Simulation summary

## RuNi5Nb4Ti2 in I4mm
DFT (PBEsol) results
volume per atom: 13.8 Å3/atom

## In6Ir in P4/mmm, biaxial ε∥ = +3%, (110) plane
PET-MAD-S 1.6 (machine-learned potential) results
volume per atom: 24.4 Å3/atom

## SnMg4Se2Te3 in R3m, biaxial ε∥ = -1%, (0001) plane
r²SCAN+rVV10 results
volume per atom: 24.6 Å3/atom

## InAuNi2 in P4/mmm
OFR2 results
volume per atom: 14.2 Å3/atom

## BiNaK2 in P63/mmc, biaxial ε∥ = -3%, (0001) plane
r²SCAN-L results
volume per atom: 37.8 Å3/atom

## GaAuLaMg in F-43m
HSE06 hybrid DFT results
volume per atom: 22.9 Å3/atom

## Al5P2As2Sb in I-4m2
DFT (PBEsol) results
volume per atom: 23.0 Å3/atom

## Si2CGe in Pmm2, uniaxially strained by -1.5% along [010]
vdW-DF results
volume per atom: 16.5 Å3/atom

## NiYSiN in P4/nmm
PET-OMAD-S (machine-learned potential) results
volume per atom: 13.3 Å3/atom

## RuMoNbTi in F-43m
HSE06 hybrid DFT results
volume per atom: 15.4 Å3/atom

## HfNi2Si2 in I4/mmm
DFT-LDA results
volume per atom: 12.9 Å3/atom

## MoSi2-type Ti2Pd in I4/mmm, -1.5% uniaxial strain along [100]
EAM (force field) results
volume per atom: 17.2 Å3/atom
experiment: unstrained Ti2Pd (I4/mmm): volume = 16.00 Å³/atom (diffraction)